Calculated properties

crystal; symmetry; system; experiment; functional; volume [Å³/atom]
orthorhombic lithium nickel gallium fluoride (Li2NiGaF7); Ima2; -; -; PBE+U; 12.1
monoclinic P3Sb; Pm; -; -; PBEsol; 20.2
cubic tantalum nickel silicide (TaNiSi); F-43m; -; -; MACE-MPA-0 (machine-learned potential); 14.9
orthorhombic barium tantalum oxide (Ba2Ta2O7); Imma; biaxial ε_∥ = +1.5%, (010) plane; -; PBE; 15.4
cubic barium strontium titanium oxide (BaSrTi2O6); Fm-3m; biaxial ε_∥ = +3%, (001) plane; -; rigid-ion Morse (force field); 12.8
sillimanite (Al2SiO5); -; -1% strain applied along the [001] axis; unstrained Al2SiO5 (Pnma): volume = 10.38 Å³/atom (298 K, diffraction); PBEsol; 10.4
InZr2C MAX phase; P63/mmc; biaxial ε_∥ = +2%, (0001) plane; -; LDA; 17.9
tetragonal NbZrHfVO8; I-4; under 6 GPa pressure; -; r²SCAN; 10.5
hexagonal WSi2; P6222; -; WSi2 (I4/mmm): volume = 13.48 Å³/atom (diffraction); SevenNet-l3i5 (machine-learned potential); 13.7
monoclinic SnGe4SSe4; C2/m; biaxial ε_∥ = +1.5%, (001) plane; -; PET-OMAD-S (machine-learned potential); 22.3
A7 Sb; -; +0.5% strain applied along the [11-20] axis; unstrained Sb (R-3m): volume = 30.20 Å³/atom (diffraction); PET-MAD-S 1.6 (machine-learned potential); 31.7
tetragonal niobium sulfide (Nb2S5); I4/mmm; -; -; SevenNet-0 (machine-learned potential); 34.5